Simulation summary

Cu4HfTe4 (P-43m)
functional: HSE
theoretical bandgap: 2.17 eV

Cu2BeGeTe4 (I-42m)
functional: HSE
remark: without spin-orbit coupling
theoretical bandgap: 0.12 eV

Sb2TeI (R-3m)
functional: r2SCAN+rVV10
theoretical bandgap: 0.36 eV

ottemannite Sn2S3
functional: HSE
theoretical bandgap: 1.24 eV
measured: band gap = 1.1 eV (single crystal, XPS and inverse photoemission)

K2PdTe2 (Immm)
functional: DD-RSH-CAM with spin-orbit coupling
theoretical bandgap: 1.11 eV

K4ZnBi2 (C222_1)
functional: HSE
theoretical bandgap: 0.98 eV

TaNi6In (P4/mmm)
functional: r²SCAN
theoretical bandgap: 0.00 eV

Cu2ZnSiS4 (Pmn21)
functional: DD-RSH-CAM with spin-orbit coupling
theoretical bandgap: 3.29 eV
measured: band gap = 3.04 eV (orthorhombic, wurtzite-derived)

Mg4Te3S (Pmm2)
functional: HSE
theoretical bandgap: 2.65 eV

perovskite NdScO3
functional: r²SCAN
remark: 4f levels left out
theoretical bandgap: 4.92 eV
measured: NdScO3 (Pnma): band gap = 5.52 eV (film, ellipsometry)

chalcopyrite BeSnP2
functional: HSE
theoretical bandgap: 1.64 eV

arsenopyrite-type FeAsSe
functional: HSE
theoretical bandgap: 1.16 eV
measured: band gap = 0.6 eV (arsenopyrite type, ceramic, thermal gap, from resistivity at 600-900 K, resistivity vs temperature)

MgSnP2 (I-42d)
functional: HSE06+D3
theoretical bandgap: 2.26 eV

BaZnTe2O7 (Ama2)
functional: DD-RSH-CAM with spin-orbit coupling
theoretical bandgap: 5.19 eV

V3O7(OH) (P2_1/m)
functional: DD-RSH-CAM
theoretical bandgap: 4.69 eV

La2ZrO5 (C2/c), non-spin-polarized
functional: r²SCAN
theoretical bandgap: 3.71 eV